Simulation summary

crystal  symmetry  system  functional  remark  result  expt.
Ti₃ZrO₈  P2/m  -  GGA-PBE  -  calculated lowest direct band-gap energy E_dir 1.925 eV  -
CoMgGeO₄  Imma  +0.5% (010) biaxial strain  HSE06 hybrid DFT  -  calculated lowest direct band-gap energy E_dir 3.576 eV; maximum local spin moment 2.502 Bohr magnetons  -
LuLaO₃  P3m1  +0.75% (0001) biaxial strain  PBE+D3(BJ)  -  calculated lowest direct band-gap energy E_dir 4.375 eV  unstrained LuLaO3 (perovskite, Pnma): optical gap 5.6 eV
kesterite Cu2ZnSnSe4  I-4  -  PBEsol+U  -  calculated lowest direct band-gap energy E_dir 0.210 eV  band gap 1.0 eV (tetragonal)
TiO₂  P4₂/nmc  in the unit cell of HfO₂  GW (G0W0@PBE)  -  calculated lowest direct band-gap energy E_dir 3.211 eV  unstrained TiO2 (anatase, I41/amd): smallest direct gap 3.5 eV
SnGeSi14  P-42m  -0.8% biaxial strain in the (001) plane  DFT-LDA  -  calculated lowest direct band-gap energy E_dir 0.186 eV  -
TiGeC2  P63mc  +0.8% biaxial strain in the (0001) plane  GW (G0W0@PBE)  -  calculated lowest direct band-gap energy E_dir 1.704 eV  -
Ge₃Si  P3̄m1  +0.8% [0001] uniaxial strain  RPBE  doubtful: the gap is so narrow that the bands may be crossed or inverted  calculated lowest direct band-gap energy E_dir 0.022 eV  -
NbKO₃  P4mm  -  DFT-LDA  -  calculated lowest direct band-gap energy E_dir 2.375 eV  -
CsAgO  I4/mmm  at 6 GPa  r2SCAN+rVV10  -  calculated lowest direct band-gap energy E_dir 1.416 eV  -
willemite-II Si₃N₄  -  -  PBE0@PBE  -  calculated lowest direct band-gap energy E_dir 6.436 eV  Si3N4 (Fd-3m): band gap 4.85 eV (powder, soft X-ray emission and absorption)
Hf₄N₄Cl₃Br  -  nanosheet  GGA-PBEsol  -  calculated lowest direct band-gap energy E_dir 2.052 eV  -